Computed values

We ran r²SCAN on AgTlTe in Pnma (+1.6% biaxial strain in the (001) plane) and found that its lowest optical-branch frequency at the BZ center (negative for an imaginary mode) is 19.40 1/cm. We ran GGA-PBEsol on trigonal AlGeP in P3m1, No. 156 and found that its electron effective mass m* is 0.34 m_e. When tetragonal TaPd in P4/nmm, No. 129 is calculated with PET-OMAD-S (machine-learned potential), the mean atomic volume is 16 Å³/atom. We ran optB88-vdW on Ta6PtAg in Pm-3 and found that its mean atomic volume is 18 Å³/atom. When cubic Cu₆Si₂N in Fm3̄m, No. 225 is calculated with PET-OMAD-S (machine-learned potential), the mean atomic volume is 12 Å³/atom. When tetragonal ordered CdSe₀.₄Te₀.₆ in I4̄m2, No. 119 is calculated with r²SCAN, the ΔH_f is -0.6 eV/atom. We ran HSE06 on tetragonal Sr₂CuInO₃S in P4/nmm, No. 129 (+0.8% biaxial strain in the (001) plane) and found that its cell parameter a is 4.125 Å, its c lattice constant is 15.43 Å, its density is 5.487 g/cc, its average nearest-neighbor distance is 2.268 Å, its shortest In–neighbor distance in the first coordination shell is 2.080 Å and its longest In bond length in the first coordination shell is 2.093 Å. Experiment gives unstrained Sr2CuInO3S (P4/nmm) a = 4.092 Å (powder XRD). When V3GaO8 in Cm (-2.4% uniaxial strain along [010]) is calculated with HSE06, the magnetic moment is 0.2 μB/atom. When tetragonal ZrMnPt in P4/nmm, No. 129 is calculated with HSE06 (remark: not the ground state), the bulk modulus B_0 is 128 GPa. We ran GGA-PBEsol on tetragonal K₂MgHfTe₄ in I4̄2m, No. 121 (remark: without LO-TO splitting) and found that its highest phonon wavenumber at q = 0 (without LO–TO splitting) is 251 1/cm. We ran LDA on rhombohedral SbInF₆ in R3̄, No. 148 and found that its ΔH_f is -2.6 eV/atom. When orthorhombic OsOBr₂ in Immm, No. 71 is calculated with r2SCAN+rVV10 (remark: doubtful: it includes the strain energy of another functional's geometry), the ΔH_f is -0.7 eV/atom. We ran HSE06 on cubic NiSn₂ in Fm3̄m, No. 225 and found that its mean atomic volume is 20 Å³/atom. We ran r²SCAN on corundum-type V₂O₃ (-1.2% biaxial strain in the (10-10) plane) and found that its density of electronic states g(E) within roughly 0.2 eV on either side of the Fermi level is 0.434 states/eV per atom, its spin polarization near E_F is 100 %, its max. atomic spin moment m_s is 1.646 Bohr magnetons, its strain energy is 0.118 meV per atom and its mean biaxial stress (tension positive) is -1.514 GPa. Measurements on unstrained V2O3 (R-3c) find an ordered moment of 1.2 μB (for V). When rhombohedral Hg₇SeTe₆ in R3m, No. 160 is calculated with Stillinger-Weber (force field), the lowest optical-branch frequency at the BZ center (negative for an imaginary mode) is 16.01 1/cm. When orthorhombic YSF in Pnma, No. 62 (-3% biaxial strain in the (001) plane) is calculated with GGA-PBEsol, the lowest optical-branch frequency at the BZ center (negative for an imaginary mode) is 43.62 1/cm, the one-third of the trace of the high-frequency dielectric tensor is 4.737 and the polarization-averaged long-wavelength refractive index is 2.176. When monoclinic GaAl₃N₃As in Cm, No. 8 is calculated with GGA-PBEsol, the density of electronic states g(E) within roughly 0.2 eV on either side of the Fermi level is 0.095 states/eV per atom. We ran HSE06 on monoclinic In₂Ga₂AlAs₃P₂ in Cm, No. 8 (remark: doubtful: it includes the strain energy of another functional's geometry) and found that its mixing enthalpy with respect to Imm2 In₂Ga₂AlP₅ and Imm2 In₂Ga₂AlAs₅ is 7.251 meV per atom. We ran GGA-PBEsol on trigonal MgSnTe₂ in P3m1, No. 156 and found that its lowest optical-branch frequency at the BZ center (negative for an imaginary mode) is 46.97 1/cm, its one-third of the trace of the high-frequency dielectric tensor is 11.73 and its polarization-averaged long-wavelength refractive index is 3.426. We ran GGA-PBEsol on InBAl3N5 in R3m and found that its reciprocal of the direction-averaged inverse hole effective mass is 0.683 m_e. We ran r2SCAN+D3(BJ)-ATM on tetragonal Zr₃Te₂ in I4/mmm, No. 139 and found that its density of electronic states g(E) within roughly 0.4 eV on either side of the Fermi level is 0.551 states/eV per atom. When rhombohedral ordered PbSe₀.₅Te₀.₅ in R3̄m, No. 166 (+3% biaxial strain in the (0001) plane) is calculated with WC, the calculated minimum direct band gap is 0.525 eV. In experiments on unstrained PbSe0.5Te0.5 (alloy, Fm-3m), the band gap is 0.3 eV (300 K, optical gap). When monoclinic Mg₂SnGeN₄ in Pc, No. 7 is calculated with r²SCAN, the calculated band-gap energy is 2.3 eV. When orthorhombic ZrSi₂C₃ in Imm2, No. 44 is calculated with LDA (remark: doubtful: it includes the strain energy of another functional's geometry), the ΔH_f is 0.0 eV/atom. We ran r2SCAN+SOC on monoclinic HfNbTi₂N₂ in Pm, No. 6 and found that its mean atomic volume is 13 Å³/atom. When tetragonal Cs₂SrMgI₂Br₄ in I4/mmm, No. 139 is calculated with r2SCAN+SOC (remark: doubtful: it includes the strain energy of another functional's geometry), the ΔH_f is -2.1 eV/atom. When MoPtZn in P4mm is calculated with PET-OMAD-S (machine-learned potential) (remark: without LO-TO splitting), the highest phonon wavenumber at q = 0 (without LO–TO splitting) is 240 1/cm. We ran r²SCAN on chalcopyrite AgAlS₂ (-2% uniaxial strain along [001]) and found that its mean atomic volume is 21 Å³/atom. Measurements on unstrained AgAlS2 (I-42d) find a volume of 20.80 Å³/atom (diffraction). When monoclinic MgMoSe₄ in C2/c, No. 15 (+3% biaxial strain in the (010) plane) is calculated with r2SCAN+rVV10, the strain energy is 10.62 meV per atom and the mean biaxial stress (tension positive) is 2.338 GPa. We ran HSE06 on tetragonal Pd₈Te in I4/mmm, No. 139 (-2% uniaxial strain along [001]) and found that its calculated band-gap energy is 0.0 eV. We ran GGA-PBEsol on VAlO2 in R-3m (remark: without LO-TO splitting) and found that its highest phonon wavenumber at q = 0 (without LO–TO splitting) is 637 1/cm. When hexagonal LaPtAs in P6̄m2, No. 187 is calculated with MACE-MPA-0 (machine-learned potential), the polycrystalline shear modulus in the Voigt-Reuss-Hill approximation is 39.51 GPa, the Young's modulus (Voigt–Reuss–Hill average) is 104.4 GPa, the elastic stiffness coefficient c11 is 182.8 GPa, the elastic stiffness coefficient c12 is 98.96 GPa, the elastic stiffness coefficient c13 is 56.03 GPa and the elastic stiffness coefficient c33 is 124.6 GPa.